Task: estimate the SevenNet-l3i5 (machine-learned potential) result for Al₈AsP₇ in P3m1, No. 156.
Answer: energy of formation -0.62 eV per atom

Q: What does optB88-vdW give for a sheet of Nb2CS2 in R-3m (1 layer) (remark: doubtful: it includes the strain energy of another functional's geometry)?
A: The energy of formation is -1.00 eV per atom.

Task: estimate the PBE result for Cd₃Hg₂Te₅ in R3m, No. 160.
Answer: energy of formation -0.34 eV per atom

Task: estimate the PBE result for CdHgS2 in P3m1.
Answer: energy of formation -0.41 eV per atom

Q: What does PBE give for Al₂InGaO₆ in R3, No. 146 (remark: doubtful: it includes the strain energy of another functional's geometry)?
A: The energy of formation is -2.26 eV per atom.

Q: What does r2SCAN give for Cd₄SeS₃ in P-43m, No. 215?
A: The energy of formation is -0.78 eV per atom.

Q: What does PET-MAD-S 1.6 (machine-learned potential) give for MoPt2-type VPt2 in Immm?
A: The energy of formation is -0.59 eV per atom.
Measurements on VPt2 (Immm) find a formation enthalpy of -111.6 kJ/mol (direct synthesis calorimetry at 1473 K).

Task: estimate the r2SCAN result for HfGeZrTiO₈ in Pm, No. 6 (remark: doubtful: it includes the strain energy of another functional's geometry).
Answer: energy of formation -3.16 eV per atom

Task: estimate the r2SCAN result for HfMoSi in Pnma, No. 62 (remark: doubtful: it includes the strain energy of another functional's geometry).
Answer: energy of formation -0.74 eV per atom

Q: What does MACE-MPA-0 (machine-learned potential) give for Na₂Mg₂SbP in Cm, No. 8?
A: The energy of formation is -0.39 eV per atom.

Q: What does r2SCAN+rVV10 give for Cs₂AgVO₄ in Cmc2₁, No. 36 (remark: doubtful: it includes the strain energy of another functional's geometry)?
A: The energy of formation is -2.05 eV per atom.

Task: estimate the PBEsol result for YIn₂Ga₃N₆ in P31m, No. 157.
Answer: energy of formation -0.48 eV per atom